| Compound | Symmetry | Method | Calculated bandgap [eV] | expt. |
|---|---|---|---|---|
| LaNi3Tc4O12 | Im-3 | DFT (r2SCAN) | 0.00 | - |
| Sc$_2$ZrTaN$_5$ | Pbam | DFT (r2SCAN) | 0.32 | - |
| Cs$_5$Li$_3$Al$_6$TiF$_{30}$ | Cm | hybrid DFT (HSE06) | 7.01 | - |
| ScCsGeS4 | I222 | hybrid DFT (HSE06) | 3.69 | - |
| CaMn3O4 | I-42m | DFT (r2SCAN) | 0.95 | - |
| Zn | I4/mmm | DFT (r2SCAN) | 0.00 | Zn (P63/mmc): band gap = 0 eV (a metal, no gap) |
| Mn2WO7 | Cc | r²SCAN+U+rVV10 | 1.47 | - |
| Nb$_2$Cr$_4$C$_3$ | P4/nmm | DFT (r2SCAN) | 0.00 | - |
| Mn$_5$Al$_2$Si$_3$ | P4/m | DFT (r2SCAN) | 0.00 | - |
| Co13Ni10B6 | Fm-3m | DFT-PBEsol | 0.00 | - |
| La3Th3PaO13 | R3m | DFT (r2SCAN) | 3.05 | - |
| CaSc$_2$Ni | Pnma | DFT (r2SCAN) | 0.00 | - |
| BiCu(CO$_3$)$_2$ | P6$_3$/mmc | r²SCAN+rVV10 | 0.80 | - |
| LaInGa$_2$O$_6$ | Ibca | DFT (r2SCAN) | 2.98 | - |
| Fe2OF4 | Amm2 | r²SCAN+U | 2.95 | - |
| Ag2NbSbO6 | C2 | hybrid DFT (HSE06) | 2.49 | - |
| In$_2$AlAsSe$_3$ | Cm | hybrid DFT (HSE06) | 1.37 | - |
| Ta$_4$CuC | Cm | DFT (r2SCAN) | 0.00 | - |
| MgF2 | Pbcn | DFT (r2SCAN) | 8.27 | MgF2 (P42/mnm): band gap = 12.4 eV (reflectance) |
| ZnO | P6$_3$/mmc | hybrid DFT (HSE06) | 2.50 | ZnO (hexagonal): band gap = 3.3 eV (4 K, direct) |
| MgZn$_4$Te$_4$Se | R3m | HSE06+D3 | 2.44 | - |
| RuO(OH) | Pmn2$_1$ | DFT (r2SCAN) | 0.00 | - |
| Hf4WAl2Si | I4/mcm | hybrid DFT (HSE06) | 0.00 | - |
| NiB$_8$ | Imma | DFT (r2SCAN) | 0.00 | - |